DFT results

1. AsFTh (P4/nmm, No. 129): DFT-r2SCAN V/N 19.9 Å³ per atom
2. Zr2CoRu (Fm-3m): DFT-r2SCAN V/N 17.0 Å³ per atom
3. PtTiZn2 (F-43m, No. 216): DFT-r2SCAN V/N 14.5 Å³ per atom
4. CuGeIrRh (F-43m, No. 216): DFT-r2SCAN V/N 13.2 Å³ per atom
5. GeRuTe (P21/c): DFT-r2SCAN V/N 19.4 Å³ per atom
6. B2 AlY: DFT-r2SCAN V/N 23.4 Å³ per atom
7. bismuth niobate (BiNbO4) (C2/c, No. 15): DFT-r2SCAN V/N 13.9 Å³ per atom; vs experimental value: BiNbO4 (P-1): volume 13.55 Å³/atom (diffraction)
8. AlGaPd (Pnma, No. 62): DFT-r2SCAN V/N 17.1 Å³ per atom
9. LiScSi (P4/nmm, No. 129): DFT-r2SCAN V/N 17.6 Å³ per atom
10. barium molybdate (BaMoO4) (I41/amd, No. 141): DFT-r2SCAN V/N 19.1 Å³ per atom; vs experimental value: BaMoO4 (I41/a): volume 16.67 Å³/atom (298 K, diffraction)
11. orthorhombic perovskite PZO (Pbam, No. 55): DFT-r2SCAN V/N 14.4 Å³ per atom; vs experimental value: volume 14.25 Å³/atom (300 K, diffraction)
12. AgBaPd (P213, No. 198): DFT-PBE V/N 30.1 Å³ per atom
13. Mg2BeP2 (P63/mmc): DFT-r2SCAN V/N 19.1 Å³ per atom
14. NaAgO (I4/mmm): DFT-r2SCAN V/N 17.0 Å³ per atom; vs experimental value: volume 17.43 Å³/atom (diffraction)
15. PbHfO3 (Pna21): DFT-r2SCAN V/N 14.1 Å³ per atom; vs experimental value: PbHfO3 (Pbam): volume 13.97 Å³/atom (diffraction)
16. AsGeIr2Sr (I4mm, No. 107): DFT-r2SCAN V/N 20.0 Å³ per atom